DFT results

| compound | symmetry | case | theory | remark | result | measured |
|---|---|---|---|---|---|---|
| Al₆CoRu₅ | #123 | neutral Ru vacancy (V(Ru)) (site 1 of 3), 24-atom cell | r²SCAN+SOC | - | DOS within ~0.4 eV of E_F 0.663 states/eV per atom | - |
| 1T-SiTe₂ | - | Se incorporated on the Si sublattice (Se(Si)), 5.56% Se | mTASK | doubtful: the k-mesh, or the interpolation on it, may be too coarse | DOS within ~0.4 eV of E_F 0.223 states/eV per atom | - |
| AlC₂Ti₃ MAX phase | - | Cl incorporated on the C sublattice (Cl(C)), 1 in 16 | r²SCAN | - | DOS within ~0.4 eV of E_F 0.350 states/eV per atom | - |
| GaLaNPd | #129 | - | r²SCAN | - | DOS within ~0.4 eV of E_F 0.328 states/eV per atom | - |
| gamma-N₃Nb₄ | #139 | - | HSE06 | - | DOS within ~0.4 eV of E_F 0.310 states/eV per atom | - |
| Ga₂Mg₅ | #15 | Al incorporated on the Ga sublattice (Al(Ga)), 1 in 8 | r²SCAN | - | DOS within ~0.4 eV of E_F 0.309 states/eV per atom | - |
| Cu₃Ga₂Y₂ | #12 | - | LDA | - | DOS within ~0.4 eV of E_F 0.516 states/eV per atom | - |
| Ge₂Rh₃ | #164 | - | optB88-vdW | doubtful | DOS within ~0.4 eV of E_F 0.321 states/eV per atom | - |
| NiP₃W₂ | #12 | - | HSE06 | - | DOS within ~0.4 eV of E_F 0.319 states/eV per atom | - |
| AgSe₃Sn₂Te | #166 | - | PBEsol | - | DOS within ~0.4 eV of E_F 0.402 states/eV per atom | - |
| PS₃Se₄Y₈ | #166 | neutral S vacancy (V(S)), 32-atom cell | HSEsol | - | DOS within ~0.4 eV of E_F 0.351 states/eV per atom | - |
| Fe7PtNi6 | P4/mmm | - | r²SCAN | - | DOS within ~0.4 eV of E_F 0.624 states/eV per atom; DOS spin polarization near E_F -55.02 %; largest atomic spin magnetic moment 2.939 μ_B | - |
| Pt₂Sn₃ | #167 | Bi incorporated on the Sn sublattice (Bi(Sn)), 1 in 18 | rev-vdW-DF2 | - | DOS within ~0.4 eV of E_F 0.413 states/eV per atom | - |
| MoP₂ | #36 | Cr incorporated on the Mo sublattice (Cr(Mo)), 1 in 12 | r²SCAN | - | DOS within ~0.4 eV of E_F 0.172 states/eV per atom | - |
| W3Mo | Fm-3m | - | HSE06 | doubtful | DOS within ~0.4 eV of E_F 0.385 states/eV per atom | - |
| Cu₂GaGeLa | #107 | Sn incorporated on the Ga sublattice (Sn(Ga)), 1 in 5 | SG4 | - | DOS within ~0.4 eV of E_F 0.366 states/eV per atom | - |
| L21 AlNbRu₂ | - | Sn incorporated on the Al sublattice (Sn(Al)), 1 in 8 | rVV10 | - | DOS within ~0.4 eV of E_F 0.298 states/eV per atom | - |
| Ti4O5 | I4/m | Ta substituting for Ti, 25% Ta | r²SCAN | - | DOS within ~0.4 eV of E_F 0.396 states/eV per atom | - |
| Cu₄Ti₃ | #139 | - | PBEsol | - | DOS within ~0.4 eV of E_F 0.581 states/eV per atom; DOS spin polarization near E_F 2.26 %; largest atomic spin magnetic moment 0.238 μ_B | ordered moment 0.17 μB (single crystal, for Ti, 5 K, single-crystal neutron diffraction) |
| SrAuSi | P-6m2 | Li substituting for Au, 1 in 8 | PBEsol | - | DOS within ~0.4 eV of E_F 0.564 states/eV per atom | - |
| CGe₃Si₃Sn | #38 | Bi incorporated on the Si sublattice (Bi(Si)) (4-fold site), 1 in 12 | MS-PBEl | - | DOS within ~0.4 eV of E_F 0.267 states/eV per atom | - |
| Al₇GaPd₈ | #227 | far pair | LDA | - | DOS within ~0.4 eV of E_F 0.335 states/eV per atom | - |
| MgAg3In3 | R-3 | - | HSE06 | - | DOS within ~0.4 eV of E_F 0.231 states/eV per atom | - |
| Pt₇Sn | #225 | neutral Pt vacancy (V(Pt)) (next to 12 Pt), 32-atom cell | BEEF-vdW | - | DOS within ~0.4 eV of E_F 1.034 states/eV per atom | - |